[DFT-PBE] KYS2 in R-3m, +1.5% uniaxial strain along [1-100] (remark: without LO-TO splitting): maximum zone-center phonon frequency (no LO-TO splitting) = 262 1/cm
[PET-MAD-S 1.6 (machine-learned potential)] LiCdIn2 in F-43m (remark: without LO-TO splitting): maximum zone-center phonon frequency (no LO-TO splitting) = 199 1/cm
[PET-OMat-S (machine-learned potential)] WSO6 in P4mm, no. 99 (remark: doubtful: it relaxed to a cell whose proportions differ from the given one's by over 8%; without LO-TO splitting): maximum zone-center phonon frequency (no LO-TO splitting) = 1246 1/cm
[SevenNet-0 (machine-learned potential)] GeSi3 in P3m1, no. 156, -1% biaxial strain in the (10-10) plane (remark: without LO-TO splitting): maximum zone-center phonon frequency (no LO-TO splitting) = 398 1/cm [experiment: Si0.75Ge0.25 (diamond-type random alloy, Fd-3m): highest zone-centre phonon 502 cm⁻¹ (film, 300 K, Raman scattering)]
[DFT-PBEsol] wurtzite AlN in P63mc, no. 186 (remark: without LO-TO splitting): maximum zone-center phonon frequency (no LO-TO splitting) = 712 1/cm [experiment: AlN (F-43m): highest zone-centre phonon 646 cm⁻¹ (film, infrared spectroscopic ellipsometry)]
[GFN1-xTB (tight binding)] Ga4InP3As2 in Cm, no. 8 (remark: without LO-TO splitting): maximum zone-center phonon frequency (no LO-TO splitting) = 343 1/cm
[PET-OMat-S (machine-learned potential)] CoTi2P2Cl2 in Cm, no. 8 (remark: without LO-TO splitting): maximum zone-center phonon frequency (no LO-TO splitting) = 385 1/cm
[DFT-PBEsol] BaSrZr2O6 in Amm2, on the lattice of BaSrTi2O6 (remark: without LO-TO splitting): maximum zone-center phonon frequency (no LO-TO splitting) = 905 1/cm